As measured, Ta (Im-3m) at ambient pressure has a volume of 18.06 Å³/atom (diffraction). With r²SCAN, we obtain for cubic Ta (Im-3m) (4 GPa) a volume of 18 Å³ per atom. With GGA-PBEsol, we obtain for orthorhombic KAsO₂ (Pbcm) ((100)-plane biaxial strain: -1%) a static dielectric constant of 7. Calculations on tetragonal GeSiS₄ (I-4) (+2.4% axial strain in the [110] direction) with WC yield a volume of 23 Å³ per atom. Experimentally, Sb (rhombohedral, R-3m) has a Poisson's ratio of 0.33 (polycrystal, derived from measured elastic moduli). Calculations on simple cubic Sb with RPBE+D3 yield a Poisson's ratio (Hill average) of 0.314. With r²SCAN, we obtain for trigonal MgCd₅S₅Se (P3m1) (0.5 GPa) an electron effective mass of 0.18 electron masses. With GGA-PBEsol, we obtain for B1 GeC an elastic constant C44 of 136.1 GPa. Calculations on Sn (Ia-3) with DFT-LDA yield a density of states within about 0.2 eV of the Fermi level of 0.309 states/eV per atom. With LAK, we obtain for Ba2BiTaO6 (P4/mmm) (at 7.5 GPa) (remark: doubtful) a density of states within about 0.2 eV of the Fermi level of 0.098 states/eV per atom. Calculations on W4C3Si5 (Cm) with PET-MAD-S 1.6 (machine-learned potential) yield a volume of 12 Å³ per atom. With HSE, we obtain for an isolated sheet of Hf₆S₁₀TeSe (under an in-plane biaxial strain of +1%) a theoretical smallest direct gap of 1.531 eV. With GGA-PBE, we obtain for trigonal Cs₂PtC₂ (cesium platinum carbide) (P-3m1) (+4.5% uniaxial deformation along [0001], cell otherwise fixed) (remark: doubtful) a hole mass (harmonic mean over directions) of 0.563 m_e. With GGA-PBEsol, we obtain for YScIn2O6 (P-3m1) a volume of 13 Å³ per atom. Calculations on monoclinic WMo₂S₆ (tungsten molybdenum sulfide) (Cm) with GW (G0W0@PBE) yield a theoretical smallest direct gap of 1.670 eV. With PW91, we obtain for a sheet of ZrMoSe4 a density of states within about 0.2 eV of the Fermi level of 0.559 states/eV per atom. With r²SCAN, we obtain for Cu3SbSe4 (I-42m) (+4.5% shear strain between [110] and [001]) a mean distance to the nearest neighbour of 2.420 Å, a shortest distance from Se to its first shell of neighbours of 2.394 Å and a longest distance from Se to its first shell of neighbours of 2.638 Å. With DFT-LDA, we obtain for rhombohedral ZnCdSeTe (R3m) (+1.5% axial strain in the [1-100] direction) a lowest optical phonon at the zone centre (negative if imaginary) of 38.29 cm⁻¹. Calculations on monoclinic GeTiO₄ (P2₁) with SevenNet-0 (machine-learned potential) yield a formation energy of -2.4 eV per atom. When unstrained LiPd (Pm-3m) is measured, the volume is 13.31 Å³/atom (diffraction). Calculations on B2 LiPd ((001)-plane biaxial strain: +1%) with r²SCAN yield a volume of 13 Å³ per atom. Calculations on hexagonal W₂VNbS₄Se₄ (P-6m2) with DFT-LDA yield a density of states within about 0.4 eV of the Fermi level of 0.429 states/eV per atom and a largest spin moment on one atom of 0.000 μB. With DFT-LDA, we obtain for HfTaVC2 (R3m) a density of states within about 0.2 eV of the Fermi level of 0.406 states/eV per atom. Calculations on antifluorite Na₂S ((001)-plane biaxial strain: -1.6%) with RPBE yield a theoretical smallest direct gap of 2.572 eV. With r²SCAN, we obtain for KLaZr2O6 (Pmm2) (remark: doubtful) an electron effective mass of 0.71 electron masses. With GGA-PBEsol, we obtain for ZrTi3Si8 (C222) (+1% uniaxial strain along [100]) a lattice constant a of 8.385 Å, a lattice constant b of 8.628 Å, a lattice constant c of 4.837 Å, a density of 4.360 g/cm³, a mean distance to the nearest neighbour of 2.544 Å and a shortest distance from Si to its first shell of neighbours of 2.515 Å. Calculations on orthorhombic SrAl₂HfO₆ (strontium aluminum hafnium oxide) (Imm2) with MACE-MPA-0 (machine-learned potential) (remark: without LO-TO splitting) yield a highest zone-center phonon of 763 cm⁻¹.